When Y2MgSe4 (Pnma) (temperature: 300) is calculated with Boltzmann equation in PET-MAD, on a structure that the potential relaxed and DFT didn't, the coherence fraction κC/κL at 300 K (MLIP, BTE) is 8.03 %, the relative contribution of four-phonon processes to the scattering of heat-carrying modes at 300 K, from the Boltzmann transport equation with a machine-learned potential is 8.3 %, the phonon mean free path at 50% cumulative lattice thermal conductivity at 300 K (BTE, machine-learning potential) is 48.2 nm, the κL along a at 300 K (MLIP, BTE) is 2.07 W/m·K, the b-axis lattice thermal conductivity at 300 K (machine-learned interatomic potential, phonon BTE) is 3.01 W/m·K and the lattice thermal conductivity along [001] at 300 K obtained by solving the BTE with MLIP force constants is 2.98 W/m·K.
When copper metavanadate (P-1) (temperature: 300) is calculated with Boltzmann equation in PET-OMat, on a structure that the potential relaxed and DFT didn't, the coherence fraction κC/κL at 300 K (MLIP, BTE) is 9.44 %, the relative contribution of four-phonon processes to the scattering of heat-carrying modes at 300 K, from the Boltzmann transport equation with a machine-learned potential is 15.7 %, the phonon mean free path at 50% cumulative lattice thermal conductivity at 300 K (BTE, machine-learning potential) is 5.1 nm, the κL along a at 300 K (MLIP, BTE) is 5.12 W/m·K, the b-axis lattice thermal conductivity at 300 K (machine-learned interatomic potential, phonon BTE) is 3.68 W/m·K and the lattice thermal conductivity along [001] at 300 K obtained by solving the BTE with MLIP force constants is 3.42 W/m·K.
We ran Boltzmann equation in PET-MAD, on a structure that the potential relaxed and DFT didn't on λ-lanthanum borate (temperature: 300) and found that its coherence fraction κC/κL at 300 K (MLIP, BTE) is 9.80 %, its relative contribution of four-phonon processes to the scattering of heat-carrying modes at 300 K, from the Boltzmann transport equation with a machine-learned potential is 6.4 %, its phonon mean free path at 50% cumulative lattice thermal conductivity at 300 K (BTE, machine-learning potential) is 13.2 nm, its κL along a at 300 K (MLIP, BTE) is 3.05 W/m·K, its b-axis lattice thermal conductivity at 300 K (machine-learned interatomic potential, phonon BTE) is 3.31 W/m·K and its lattice thermal conductivity along [001] at 300 K obtained by solving the BTE with MLIP force constants is 3.60 W/m·K.
We ran Boltzmann equation in PET-MAD, on a structure that the potential relaxed and DFT didn't on SnCdF6 (R-3) (temperature: 300) and found that its coherence fraction κC/κL at 300 K (MLIP, BTE) is 12.67 %, its relative contribution of four-phonon processes to the scattering of heat-carrying modes at 300 K, from the Boltzmann transport equation with a machine-learned potential is 20.9 %, its phonon mean free path at 50% cumulative lattice thermal conductivity at 300 K (BTE, machine-learning potential) is 11.1 nm, its κL along a at 300 K (MLIP, BTE) is 2.12 W/m·K, its b-axis lattice thermal conductivity at 300 K (machine-learned interatomic potential, phonon BTE) is 2.12 W/m·K and its lattice thermal conductivity along [001] at 300 K obtained by solving the BTE with MLIP force constants is 2.98 W/m·K.
When α-zinc orthophosphate (temperature: 300) is calculated with Boltzmann equation in PET-MAD, on a structure that the potential relaxed and DFT didn't, the coherence fraction κC/κL at 300 K (MLIP, BTE) is 15.52 %, the relative contribution of four-phonon processes to the scattering of heat-carrying modes at 300 K, from the Boltzmann transport equation with a machine-learned potential is 21.4 %, the phonon mean free path at 50% cumulative lattice thermal conductivity at 300 K (BTE, machine-learning potential) is 15.5 nm, the κL along a at 300 K (MLIP, BTE) is 2.07 W/m·K, the b-axis lattice thermal conductivity at 300 K (machine-learned interatomic potential, phonon BTE) is 2.28 W/m·K and the lattice thermal conductivity along [001] at 300 K obtained by solving the BTE with MLIP force constants is 1.82 W/m·K.
We ran Boltzmann equation in PET-OMat, on a structure that the potential relaxed and DFT didn't on Ba3P2O8 (R-3m) (temperature: 300) and found that its coherence fraction κC/κL at 300 K (MLIP, BTE) is 19.53 %, its relative contribution of four-phonon processes to the scattering of heat-carrying modes at 300 K, from the Boltzmann transport equation with a machine-learned potential is 17.1 %, its phonon mean free path at 50% cumulative lattice thermal conductivity at 300 K (BTE, machine-learning potential) is 6.5 nm, its κL along a at 300 K (MLIP, BTE) is 1.24 W/m·K, its b-axis lattice thermal conductivity at 300 K (machine-learned interatomic potential, phonon BTE) is 1.24 W/m·K and its lattice thermal conductivity along [001] at 300 K obtained by solving the BTE with MLIP force constants is 1.64 W/m·K.
When GaSiO3 (P-31m) (temperature: 300, grain: 20) is calculated with Boltzmann equation in PET-MAD, on a structure that the potential relaxed and DFT didn't, the coherence fraction κC/κL at 300 K (MLIP, BTE) is 2.00 %, the relative contribution of four-phonon processes to the scattering of heat-carrying modes at 300 K, from the Boltzmann transport equation with a machine-learned potential is 3.0 %, the phonon mean free path at 50% cumulative lattice thermal conductivity at 300 K (BTE, machine-learning potential) is 186.0 nm, the κL along a at 300 K (MLIP, BTE) is 26.01 W/m·K, the b-axis lattice thermal conductivity at 300 K (machine-learned interatomic potential, phonon BTE) is 26.01 W/m·K and the lattice thermal conductivity along [001] at 300 K obtained by solving the BTE with MLIP force constants is 27.20 W/m·K.
When Al2MgTe4 (I-4) (temperature: 300) is calculated with Boltzmann equation in PET-MAD, on a structure that the potential relaxed and DFT didn't, the coherence fraction κC/κL at 300 K (MLIP, BTE) is 1.00 %, the relative contribution of four-phonon processes to the scattering of heat-carrying modes at 300 K, from the Boltzmann transport equation with a machine-learned potential is 9.0 %, the phonon mean free path at 50% cumulative lattice thermal conductivity at 300 K (BTE, machine-learning potential) is 85.0 nm, the κL along a at 300 K (MLIP, BTE) is 4.96 W/m·K, the b-axis lattice thermal conductivity at 300 K (machine-learned interatomic potential, phonon BTE) is 4.96 W/m·K and the lattice thermal conductivity along [001] at 300 K obtained by solving the BTE with MLIP force constants is 6.59 W/m·K.
We ran Boltzmann equation in PET-MAD, on a structure that the potential relaxed and DFT didn't on TiY2O5 (Pnma) (temperature: 300) and found that its coherence fraction κC/κL at 300 K (MLIP, BTE) is 14.53 %, its relative contribution of four-phonon processes to the scattering of heat-carrying modes at 300 K, from the Boltzmann transport equation with a machine-learned potential is 1.8 %, its phonon mean free path at 50% cumulative lattice thermal conductivity at 300 K (BTE, machine-learning potential) is 15.2 nm, its κL along a at 300 K (MLIP, BTE) is 4.60 W/m·K, its b-axis lattice thermal conductivity at 300 K (machine-learned interatomic potential, phonon BTE) is 6.06 W/m·K and its lattice thermal conductivity along [001] at 300 K obtained by solving the BTE with MLIP force constants is 4.45 W/m·K.
When monoclinic aluminum niobate (temperature: 300) is calculated with Boltzmann equation in PET-OMAD, on a structure that the potential relaxed and DFT didn't, the coherence fraction κC/κL at 300 K (MLIP, BTE) is 2.63 %, the relative contribution of four-phonon processes to the scattering of heat-carrying modes at 300 K, from the Boltzmann transport equation with a machine-learned potential is 3.6 %, the phonon mean free path at 50% cumulative lattice thermal conductivity at 300 K (BTE, machine-learning potential) is 51.7 nm, the κL along a at 300 K (MLIP, BTE) is 13.24 W/m·K, the b-axis lattice thermal conductivity at 300 K (machine-learned interatomic potential, phonon BTE) is 19.72 W/m·K and the lattice thermal conductivity along [001] at 300 K obtained by solving the BTE with MLIP force constants is 12.14 W/m·K. As measured, it has a thermal conductivity of 2 W/(m K) (polycrystal, 90.6% dense, 298 K, laser flash with DSC heat capacity).
When neodymium niobate (C2/c) (temperature: 300, grain: 20) is calculated with Boltzmann equation in PET-OMat, on a structure that the potential relaxed and DFT didn't, the coherence fraction κC/κL at 300 K (MLIP, BTE) is 10.73 %, the relative contribution of four-phonon processes to the scattering of heat-carrying modes at 300 K, from the Boltzmann transport equation with a machine-learned potential is 3.6 %, the phonon mean free path at 50% cumulative lattice thermal conductivity at 300 K (BTE, machine-learning potential) is 10.7 nm, the κL along a at 300 K (MLIP, BTE) is 4.13 W/m·K, the b-axis lattice thermal conductivity at 300 K (machine-learned interatomic potential, phonon BTE) is 4.13 W/m·K and the lattice thermal conductivity along [001] at 300 K obtained by solving the BTE with MLIP force constants is 2.81 W/m·K.
We ran Boltzmann equation in PET-MAD, on a structure that the potential relaxed and DFT didn't on Ga2GeSe (I-42d) (temperature: 300, grain: 20) and found that its coherence fraction κC/κL at 300 K (MLIP, BTE) is 1.92 %, its relative contribution of four-phonon processes to the scattering of heat-carrying modes at 300 K, from the Boltzmann transport equation with a machine-learned potential is 11.6 %, its phonon mean free path at 50% cumulative lattice thermal conductivity at 300 K (BTE, machine-learning potential) is 94.9 nm, its κL along a at 300 K (MLIP, BTE) is 8.88 W/m·K, its b-axis lattice thermal conductivity at 300 K (machine-learned interatomic potential, phonon BTE) is 8.88 W/m·K and its lattice thermal conductivity along [001] at 300 K obtained by solving the BTE with MLIP force constants is 8.91 W/m·K.
We ran Boltzmann equation in PET-MAD, on a structure that the potential relaxed and DFT didn't on silicon nitride (P63/m) (temperature: 300, grain: 20) and found that its coherence fraction κC/κL at 300 K (MLIP, BTE) is 0.16 %, its relative contribution of four-phonon processes to the scattering of heat-carrying modes at 300 K, from the Boltzmann transport equation with a machine-learned potential is 2.6 %, its phonon mean free path at 50% cumulative lattice thermal conductivity at 300 K (BTE, machine-learning potential) is 221.0 nm, its κL along a at 300 K (MLIP, BTE) is 110.88 W/m·K, its b-axis lattice thermal conductivity at 300 K (machine-learned interatomic potential, phonon BTE) is 110.88 W/m·K and its lattice thermal conductivity along [001] at 300 K obtained by solving the BTE with MLIP force constants is 273.37 W/m·K. Experiment gives Si3N4 (P63) a thermal conductivity of 69 W/(m K) (in the basal plane, 300 K, thermoreflectance microscopy). Experiment gives Si3N4 (β, P63/m) a thermal conductivity of 180 W/(m K) (along c, individual grain in sintered ceramic, thermoreflectance microscopy).
When SrIn2O4 (Pnma) (temperature: 300) is calculated with Boltzmann equation in PET-MAD, on a structure that the potential relaxed and DFT didn't, the coherence fraction κC/κL at 300 K (MLIP, BTE) is 7.03 %, the relative contribution of four-phonon processes to the scattering of heat-carrying modes at 300 K, from the Boltzmann transport equation with a machine-learned potential is 3.2 %, the phonon mean free path at 50% cumulative lattice thermal conductivity at 300 K (BTE, machine-learning potential) is 28.8 nm, the κL along a at 300 K (MLIP, BTE) is 5.35 W/m·K, the b-axis lattice thermal conductivity at 300 K (machine-learned interatomic potential, phonon BTE) is 11.25 W/m·K and the lattice thermal conductivity along [001] at 300 K obtained by solving the BTE with MLIP force constants is 5.18 W/m·K.
When MgCo2O4 (Fd-3m) (temperature: 300) is calculated with Boltzmann equation in PET-MAD, on a structure that the potential relaxed and DFT didn't, the coherence fraction κC/κL at 300 K (MLIP, BTE) is 1.49 %, the relative contribution of four-phonon processes to the scattering of heat-carrying modes at 300 K, from the Boltzmann transport equation with a machine-learned potential is 2.1 %, the phonon mean free path at 50% cumulative lattice thermal conductivity at 300 K (BTE, machine-learning potential) is 205.3 nm, the κL along a at 300 K (MLIP, BTE) is 73.68 W/m·K, the b-axis lattice thermal conductivity at 300 K (machine-learned interatomic potential, phonon BTE) is 73.68 W/m·K and the lattice thermal conductivity along [001] at 300 K obtained by solving the BTE with MLIP force constants is 73.68 W/m·K.
When GaIn2P3 (I-4m2) (temperature: 300) is calculated with Boltzmann equation in PET-MAD, on a structure that the potential relaxed and DFT didn't, the coherence fraction κC/κL at 300 K (MLIP, BTE) is 0.12 %, the relative contribution of four-phonon processes to the scattering of heat-carrying modes at 300 K, from the Boltzmann transport equation with a machine-learned potential is 22.7 %, the phonon mean free path at 50% cumulative lattice thermal conductivity at 300 K (BTE, machine-learning potential) is 413.6 nm, the κL along a at 300 K (MLIP, BTE) is 42.96 W/m·K, the b-axis lattice thermal conductivity at 300 K (machine-learned interatomic potential, phonon BTE) is 42.96 W/m·K and the lattice thermal conductivity along [001] at 300 K obtained by solving the BTE with MLIP force constants is 32.32 W/m·K.
We ran Boltzmann equation in PET-MAD, on a structure that the potential relaxed and DFT didn't on Ca2AsI (R-3m) (temperature: 300) and found that its coherence fraction κC/κL at 300 K (MLIP, BTE) is 3.48 %, its relative contribution of four-phonon processes to the scattering of heat-carrying modes at 300 K, from the Boltzmann transport equation with a machine-learned potential is 15.0 %, its phonon mean free path at 50% cumulative lattice thermal conductivity at 300 K (BTE, machine-learning potential) is 8.6 nm, its κL along a at 300 K (MLIP, BTE) is 2.31 W/m·K, its b-axis lattice thermal conductivity at 300 K (machine-learned interatomic potential, phonon BTE) is 2.31 W/m·K and its lattice thermal conductivity along [001] at 300 K obtained by solving the BTE with MLIP force constants is 1.34 W/m·K.
When rhombohedral aluminum carbide (R-3m) (temperature: 300) is calculated with Boltzmann equation in PET-MAD, on a structure that the potential relaxed and DFT didn't, the coherence fraction κC/κL at 300 K (MLIP, BTE) is 1.00 %, the relative contribution of four-phonon processes to the scattering of heat-carrying modes at 300 K, from the Boltzmann transport equation with a machine-learned potential is 4.0 %, the phonon mean free path at 50% cumulative lattice thermal conductivity at 300 K (BTE, machine-learning potential) is 50.7 nm, the κL along a at 300 K (MLIP, BTE) is 30.36 W/m·K, the b-axis lattice thermal conductivity at 300 K (machine-learned interatomic potential, phonon BTE) is 30.36 W/m·K and the lattice thermal conductivity along [001] at 300 K obtained by solving the BTE with MLIP force constants is 28.20 W/m·K.
We ran Boltzmann equation in PET-MAD, on a structure that the potential relaxed and DFT didn't on ZrCuKSe3 (Cmcm) (temperature: 300) and found that its coherence fraction κC/κL at 300 K (MLIP, BTE) is 10.09 %, its relative contribution of four-phonon processes to the scattering of heat-carrying modes at 300 K, from the Boltzmann transport equation with a machine-learned potential is 12.7 %, its phonon mean free path at 50% cumulative lattice thermal conductivity at 300 K (BTE, machine-learning potential) is 10.7 nm, its κL along a at 300 K (MLIP, BTE) is 2.43 W/m·K, its b-axis lattice thermal conductivity at 300 K (machine-learned interatomic potential, phonon BTE) is 0.53 W/m·K and its lattice thermal conductivity along [001] at 300 K obtained by solving the BTE with MLIP force constants is 2.40 W/m·K.
We ran Boltzmann equation in PET-MAD, on a structure that the potential relaxed and DFT didn't on Hf2CN4 (P-3m1) (temperature: 300) and found that its coherence fraction κC/κL at 300 K (MLIP, BTE) is 4.87 %, its relative contribution of four-phonon processes to the scattering of heat-carrying modes at 300 K, from the Boltzmann transport equation with a machine-learned potential is 19.1 %, its phonon mean free path at 50% cumulative lattice thermal conductivity at 300 K (BTE, machine-learning potential) is 14.1 nm, its κL along a at 300 K (MLIP, BTE) is 4.37 W/m·K, its b-axis lattice thermal conductivity at 300 K (machine-learned interatomic potential, phonon BTE) is 4.37 W/m·K and its lattice thermal conductivity along [001] at 300 K obtained by solving the BTE with MLIP force constants is 4.46 W/m·K.
When MgAl2O4 (Fd-3m) (temperature: 300) is calculated with Boltzmann equation in PET-MAD, on a structure that the potential relaxed and DFT didn't, the coherence fraction κC/κL at 300 K (MLIP, BTE) is 3.41 %, the relative contribution of four-phonon processes to the scattering of heat-carrying modes at 300 K, from the Boltzmann transport equation with a machine-learned potential is 2.4 %, the phonon mean free path at 50% cumulative lattice thermal conductivity at 300 K (BTE, machine-learning potential) is 69.9 nm, the κL along a at 300 K (MLIP, BTE) is 33.51 W/m·K, the b-axis lattice thermal conductivity at 300 K (machine-learned interatomic potential, phonon BTE) is 33.51 W/m·K and the lattice thermal conductivity along [001] at 300 K obtained by solving the BTE with MLIP force constants is 33.51 W/m·K. Experimentally, it has a thermal conductivity of 15 W/(m K) (ceramic) and a thermal conductivity of 23 W/(m K) (single crystal, 303 K, digitized by NIST from a figure with several data sets).